DFT-PBE predicts that Ag2SrZrO4 [C2/m, monoclinic] has a volume of 17.2 Å³/atom.
DFT-r2SCAN predicts that KLaRu2O6 [Imm2] has a volume of 12.1 Å³/atom.
DFT-r2SCAN gives YFe2N2 [P-3m1, trigonal] a volume of 11.9 Å³/atom.
DFT-PBE predicts that Ba3MoO6 [Fm-3m] has a volume of 17.6 Å³/atom.
DFT-PBE predicts that anhydrite III (calcium sulphate) [P6422, hexagonal] has a volume of 15.3 Å³/atom. In experiments on it, the volume is 14.73 Å³/atom (diffraction).
DFT-r2SCAN gives cesium manganese tribromide (CsMnBr3) [P63/mmc, hexagonal] a volume of 33.1 Å³/atom. In the lab, it shows a volume of 32.76 Å³/atom (diffraction).
DFT-r2SCAN gives V5CoB12 [P6/mmm, hexagonal] a volume of 7.7 Å³/atom.
HSE06+D3 gives litharge (lead monoxide) a volume of 19.1 Å³/atom. Experiment gives it a volume of 19.84 Å³/atom (diffraction).
DFT-r2SCAN gives defect pyrochlore RbNiCrF6 [Imma, orthorhombic] a volume of 14.7 Å³/atom.
DFT-PBE gives lithium gallium sulfide (LiGaS2) [Pna21, orthorhombic] a volume of 20.6 Å³/atom. Experimentally, LiGaS2 (Pna21) has a volume of 20.01 Å³/atom (diffraction).
DFT-r2SCAN gives Fe9Co4Si3 [P-43m] a volume of 10.9 Å³/atom.
DFT-r2SCAN gives hexagonal niobium diboride (no spin) a volume of 9.2 Å³/atom.
r²SCAN+rVV10 gives Rb2Cu2TiS4 [P42/mcm, tetragonal] a volume of 22.5 Å³/atom. As measured, Rb2Cu2TiS4 (P42/mcm) has a volume of 22.95 Å³/atom (153 K, diffraction).
r²SCAN+D4 gives Lu(OH)Cl2 [C2/m, monoclinic] a volume of 19.3 Å³/atom.
r²SCAN+U gives Li2VTeO6 [P1, triclinic] a volume of 10.7 Å³/atom.
DFT-r2SCAN predicts that cuprous aluminate (CuAlO2) [P42/mmc, tetragonal] has a volume of 12.5 Å³/atom. Experimentally, CuAlO2 (R-3m) has a volume of 10.04 Å³/atom (diffraction).
DFT-PBE gives CaHfSiO5 [C2/c, monoclinic] a volume of 13.1 Å³/atom.
DFT-r2SCAN predicts that Ba2TaMoO6 [Pmma] has a volume of 13.8 Å³/atom.
DFT-PBE gives Ba2PbGeO6 [Fm-3m] (no spin) a volume of 14.3 Å³/atom.
r²SCAN+rVV10 predicts that Ni2SBr2 [P-3m1, trigonal] has a volume of 19.2 Å³/atom.
r²SCAN+U gives Li2MnO3 [Fddd, orthorhombic] a volume of 8.2 Å³/atom. Experimentally, Li2MnO3 (C2/m) has a volume of 8.24 Å³/atom (diffraction).
DFT-PBE gives CrCoB [Pnma] a volume of 9.0 Å³/atom.
DFT-r2SCAN predicts that YBeSi [P63/mmc, hexagonal] has a volume of 17.5 Å³/atom.
DFT-PBE gives Ti3W5Cu6 [P4mm, tetragonal] a volume of 14.5 Å³/atom.
r²SCAN0 gives cubic potassium fluorosilicate a volume of 14.3 Å³/atom. Experiment gives it a volume of 14.99 Å³/atom (diffraction).
DFT-r2SCAN gives Ca3WO6 [R3] a volume of 13.3 Å³/atom. Measurements on Ca3WO6 (P21/c) find a volume of 12.91 Å³/atom (diffraction).
DFT-r2SCAN gives silicon dioxide (SiO2) [C2221, orthorhombic] a volume of 14.9 Å³/atom. When it is measured, the volume is 15.08 Å³/atom (diffraction).
DFT-r2SCAN predicts that BaAgAs [P63/mmc, hexagonal] has a volume of 27.8 Å³/atom. In experiments on it, the volume is 27.32 Å³/atom (diffraction).
DFT-r2SCAN gives Li7NiN2 [R-3m, rhombohedral] a volume of 13.8 Å³/atom.
rev-vdW-DF2 gives thallous hydroxide (TlOH) [R-3m, rhombohedral] a volume of 16.9 Å³/atom.
DFT-r2SCAN predicts that SrNiPt2Si2 [Cmmm, orthorhombic] has a volume of 16.4 Å³/atom.
DFT-r2SCAN gives CsNa2Li(N3)4 [C2, monoclinic] a volume of 15.9 Å³/atom.